- S2 Se1 Sn1 Te1 V1 in Cm, no. 8: HSE03 theoretical VBM–CBM gap 0.0 eV
- In1 K1 Po1 in P21/m, no. 11: vdW-DF theoretical VBM–CBM gap 0.0 eV
- Po3 Sc4 Te1 in Pm-3m, no. 221: r²SCAN theoretical VBM–CBM gap 0.0 eV
- potassium sodium aluminum germanide KNaAl2Ge2 in P4mm, no. 99, 6 GPa: rev-vdW-DF2 theoretical VBM–CBM gap 0.0 eV
- In2O in Fd-3m: DD-r2SCANH theoretical VBM–CBM gap 2.1 eV
- HfScIr2 intermetallic in P42/mmc, no. 131, +2.4% [100] uniaxial strain: PBEsol theoretical VBM–CBM gap 0.0 eV
- C9H8BrNO in P-1, at 6 GPa: PBEsol+D3 theoretical VBM–CBM gap 2.6 eV
- α-Al4SiC4, +1% [0001] uniaxial strain: HSE06 theoretical VBM–CBM gap 1.9 eV [lab value: unstrained Al4SiC4 (hexagonal, P63mc): band gap 2.4 eV (single crystal, UV-Vis-NIR transmittance)]
- sodium lithium silver iodide NaLi2AgI4 in I-42m, no. 121: LDA theoretical VBM–CBM gap 2.8 eV
- calcium titanium oxide Ca4Ti3O10 in I4/mmm, no. 139, 20 GPa: r²SCAN theoretical VBM–CBM gap 2.4 eV
- scandium selenide Sc2Se3 in Fddd, no. 70, uniaxial ε_[001] = +3%, ε⊥ = 0: PBEsol theoretical VBM–CBM gap 0.4 eV [lab value: unstrained Sc2Se3 (Fddd): band gap 2.13 eV]
- platinum palladium selenide Pt3PdSe8 in C2/m, no. 12: HSE06+D3(BJ) theoretical VBM–CBM gap 0.3 eV
- Ti2TaCo intermetallic in Ama2, no. 40, keeping the Ti2TaIr lattice: r²SCAN theoretical VBM–CBM gap 0.0 eV
- Ba2IrAu intermetallic in R3m, no. 160: M06-SX theoretical VBM–CBM gap 0.0 eV
- B1 Mg3 N3 in P4/mmm, no. 123, +0.5% [001] uniaxial strain: evGW0@r2SCAN theoretical VBM–CBM gap 2.0 eV
- barium aluminum oxide Ba2Al2O5 in P4/mmm, no. 123, 10 GPa: HSE06 (remark: doubtful: two programs disagree under PBEsol) theoretical VBM–CBM gap 2.7 eV
- Ta3Al2S6 in R32: sX-LDA theoretical VBM–CBM gap 0.0 eV
- C6H9N3S2 in P21, no. 4, under biaxial strain of +1.2% in the (001) plane: rVV10 theoretical VBM–CBM gap 1.7 eV
- Al7 As7 In1 P1 in Cm, no. 8: vdW-DF2 theoretical VBM–CBM gap 1.6 eV
- molybdenum gold oxide Mo4Au3O12 in Im-3, no. 204: rSCAN theoretical VBM–CBM gap 0.0 eV
- cobalt ruthenium phosphide CoRuP2 in P21/m, no. 11: PBEsol theoretical VBM–CBM gap 0.0 eV
- HP1-SiS2, -3.6% [001] uniaxial strain: LDA theoretical VBM–CBM gap 3.1 eV
- Bi2ScS4Cl in C2/m, at 1.5 GPa: r²SCAN theoretical VBM–CBM gap 2.1 eV
- Pu3Al intermetallic in P4mm, no. 99: PBEsol theoretical VBM–CBM gap 0.0 eV
- LaGaO3 in Pm-3m: BLYP+U+SOC theoretical VBM–CBM gap 3.6 eV [lab value: LaGaO3 (orthorhombic perovskite, Pnma): band gap 4.4 eV]
- ordered Al0.5Ga0.5N in P3m1, no. 156: HSE06@PBE theoretical VBM–CBM gap 4.2 eV
- Cd4 Ge3 N8 Si1 in P-4, no. 81: HSE06 theoretical VBM–CBM gap 2.4 eV
- calcium silver mercury arsenide Ca2AgHgAs2 in P-6m2, no. 187, keeping the Ca2AgAuAs2 lattice: HSE06 theoretical VBM–CBM gap 0.0 eV
- ordered Hf0.75Zr0.25O2 in R-3m, no. 166, 5 GPa: PBEsol theoretical VBM–CBM gap 3.6 eV
- vanadium iridium nitride V3IrN in Pm-3m, no. 221: HSE06 theoretical VBM–CBM gap 0.0 eV
- ordered Al2Te1.5S1.5 in Cm, no. 8: SCAN theoretical VBM–CBM gap 2.8 eV
- CaCuFeGe2 in I-4m2, +2.4% biaxial strain in the (001) plane: HSE06 (remark: not the ground state) theoretical VBM–CBM gap 0.0 eV